First-principles data

[MS2] Pb5Ge3O11 (P3): volume per atom = 17 A^3/atom [observed: volume = 16.95 Å³/atom (298 K, diffraction)]
[r²SCAN+U+rVV10] monoclinic CrCl3: volume per atom = 22 A^3/atom [observed: CrCl3 (P3212): volume = 22.60 Å³/atom (diffraction)]
[AM05] bütschliite K2Ca(CO3)2: G (polycrystalline average) = 21.5 GPa, polycrystalline elastic modulus E = 54.8 GPa, isotropic Poisson's ratio = 0.274, elastic stiffness coefficient c11 = 108 GPa, elastic stiffness coefficient c12 = 31.0 GPa, elastic stiffness coefficient c13 = 20.7 GPa
[DFT (PBE)] chalcopyrite ZnSiAs2: unit-cell parameter a = 5.668 Å, lattice constant c = 11.046 Å [observed: a = 5.61, c = 10.88 Å (chalcopyrite, 298 K)]
[HSE06, corrected for spin-orbit coupling] K3SmGa3B12S12I (P6_322) (remark: 4f levels left out): calculated band-gap energy = 3.4 eV [observed: optical gap = 2.35 eV (diffuse reflectance)]
[rVV10] celestine (SrSO4) (Pnma): E_form = -2.3 eV atom⁻¹ [observed: formation enthalpy = -1453.1 kJ/mol (298 K)]
[revTPSS] ReO3-type ScF3: G (polycrystalline average) = 41.8 GPa, polycrystalline elastic modulus E = 109 GPa, isotropic Poisson's ratio = 0.304, elastic stiffness coefficient c11 = 245 GPa, elastic stiffness coefficient c12 = 16.3 GPa, elastic stiffness coefficient c13 = 16.3 GPa
[r²SCAN+D3] TiBe12 (I4/mmm): E_form = -0.2 eV atom⁻¹
[optB86b-vdW] Nb2CAs MAX phase: E_form = -0.7 eV atom⁻¹
[G0W0@r²SCAN] demicheleite-(Cl) (BiSCl), geometry from r2SCAN plus rVV10 nonlocal correlation: calculated band-gap energy = 2.9 eV [observed: band gap = 1.89 eV (experimental value quoted from Springer Materials)]
[r²SCAN+rVV10] Nd3Ni13B2 (P6/mmm): unit-cell parameter a = 4.974 Å, lattice constant c = 10.795 Å [observed: a = 5.005, c = 10.904 Å (hexagonal, X-ray diffraction)]
[HSE06 with spin-orbit coupling] chalcopyrite AgAlS2 (I-42d), on the r2SCAN structure: calculated band-gap energy = 3.1 eV [observed: band gap = 3.13 eV (single crystal, room-temperature gap)]
[DFT (r2SCAN)] α-Co2Si: unit-cell parameter a = 4.853 Å, lattice constant b = 3.705 Å, lattice constant c = 6.966 Å [observed: a = 4.918, b = 3.738, c = 7.109 Å (diffraction, on the paper's own axes)]
[DFT (PBE)] zinc-blende BeSe (F-43m): E_form = -0.8 eV atom⁻¹
[BEEF-vdW] LaNi (Cmcm): volume per atom = 23 A^3/atom
[rVV10] PrH2 (Fm-3m): E_form = -0.7 eV atom⁻¹ [observed: formation enthalpy = -208 kJ/mol]
[r²SCAN+rVV10] SnF4 (I4/mmm): unit-cell parameter a = 4.062 Å, lattice constant c = 7.670 Å [observed: a = 4.044 Å (powder, Guinier-de Wolff X-ray diffraction)]
[GLLB-SC] Cs5P5Se12 (P-4), geometry from r2SCAN plus rVV10 nonlocal correlation: calculated direct gap E_g^dir = 2.82 eV [observed: optical gap = 2.17 eV (approximate absorption edge)]
[BEEF-vdW] A15 V3Sn (Pm-3n): magnetization M = 0.0 Bohr magnetons per atom
[HSE06+D3] andradite (Ca3Fe2Si3O12): spin magnetic moment of Fe = 4.09 μ_B
[BEEF-vdW] monoclinic Cu2GeS3 (Cc): B_0 = 64 GPa
[DFT (PBE)] Li2B4O7 (I4_1cd): unit-cell parameter a = 9.561 Å, lattice constant c = 10.897 Å [observed: a = 9.47, c = 10.26 Å (diffraction)]
[r²SCAN0] BaZnOS (Cmcm): calculated direct gap E_g^dir = 4.80 eV
[B3LYP] C15 CaAl2: B_0 = 53 GPa [observed: bulk modulus = 47 GPa]
[r²SCANh] defect chalcopyrite CdIn2Te4: calculated band-gap energy = 1.8 eV [observed: band gap = 1.27 eV (optical absorption)]
[DFT (PBEsol)] CsCl-type TiFe: longitudinal sound speed = 7.09 km s⁻¹, transverse sound speed c_T = 3.86 km s⁻¹, Debye temp. = 548 K [observed: Debye temperature = 529 K (CsCl type, Mossbauer lattice temperature from 78-295 K slope, bare Fe atom mass assumed, 57Fe Mossbauer recoil-free fraction)]
[LC-ωPBE] Cu4O3 (I41/amd), on the r2SCAN structure: calculated band-gap energy = 7.6 eV [observed: Cu4O3 (I41/amd): optical gap = 1.37 eV (the onset of strong absorption, above a weaker tail, at room temperature, by optical absorption, on a film)]
[an optimally tuned hybrid with spin-orbit coupling] NaSb (P2_1/c), geometry from r2SCAN plus rVV10 nonlocal correlation: calculated band-gap energy = 0.9 eV [observed: band gap = 0.8 eV (monoclinic, approximate)]
[RPBE] CsGdCdSe3 (Cmcm): spin magnetic moment of Gd = 6.89 μ_B
[DFT (PBEsol)] C15 LaRu2 (Fd-3m): E_form = -0.1 eV atom⁻¹
[PET-OMat (a learned potential that was trained on PBE), at its own relaxed structure and not DFT's] TaMn2 Laves phase: E_form = -0.2 eV atom⁻¹ [observed: formation enthalpy = -0.1503 eV/atom (C14 Laves, MgZn2-type, high-temperature direct synthesis calorimetry)]
[optB88-vdW] tetragonal BiOBr (P4/nmm): E_form = -1.3 eV atom⁻¹ [observed: formation enthalpy = -297 kJ/mol]